DFT results

Compound  Space group  Method  Result  observed
HfZrO4  Cmmm  r2SCAN  fixed-lattice el-ph contribution to dE_g/dT at 300 K -0.48 meV/K; band gap ZPR at fixed lattice parameters -519 meV; electron-phonon renormalization of the band gap at 300 K (fixed lattice) -588 meV  -
wurtzite ZnSe  -  r2SCAN  dE_g/dT at 300 K -0.48 meV/K; band gap ZPR -79 meV; ΔE_g at 300 K relative to the static-lattice gap -182 meV; temperature-induced bandgap shift from 0 K to 300 K -103 meV; mean ε_∞ 6.30  ZnSe (F-43m): electronic permittivity = 5.9
hexagonal Sr6GaN5  P6_3/mcm  r2SCAN  dE_g/dT at 300 K -0.32 meV/K; band gap ZPR -175 meV; ΔE_g at 300 K relative to the static-lattice gap -226 meV; temperature-induced bandgap shift from 0 K to 300 K -51 meV; mean ε_∞ 5.40  -
tetragonal CsMgAs  P4/nmm  r2SCAN  fixed-lattice el-ph contribution to dE_g/dT at 300 K -0.25 meV/K; band gap ZPR at fixed lattice parameters -73 meV; electron-phonon renormalization of the band gap at 300 K (fixed lattice) -118 meV  -
tetragonal CdZnTe2  P-4m2  r2SCAN  lattice dilation term of the bandgap temperature coefficient at 300 K -0.07 meV/K; zero-point lattice expansion (ZPLE) contribution to the band gap ZPR -12 meV; thermal expansion contribution to the band gap renormalization at 300 K (including zero-point expansion) -23 meV  -
trigonal Ge3SiO8  P3_221  r2SCAN  fixed-lattice el-ph contribution to dE_g/dT at 300 K -1.17 meV/K; band gap ZPR at fixed lattice parameters -682 meV; electron-phonon renormalization of the band gap at 300 K (fixed lattice) -906 meV  -
Sc4C3  I-43d  r2SCAN  lattice dilation term of the bandgap temperature coefficient at 300 K 0.07 meV/K; zero-point lattice expansion (ZPLE) contribution to the band gap ZPR 18 meV; thermal expansion contribution to the band gap renormalization at 300 K (including zero-point expansion) 29 meV  -
tetragonal CuAl3As2Se2  P-4m2  r2SCAN  lattice dilation term of the bandgap temperature coefficient at 300 K -0.10 meV/K; zero-point lattice expansion (ZPLE) contribution to the band gap ZPR 2 meV; thermal expansion contribution to the band gap renormalization at 300 K (including zero-point expansion) 2 meV  -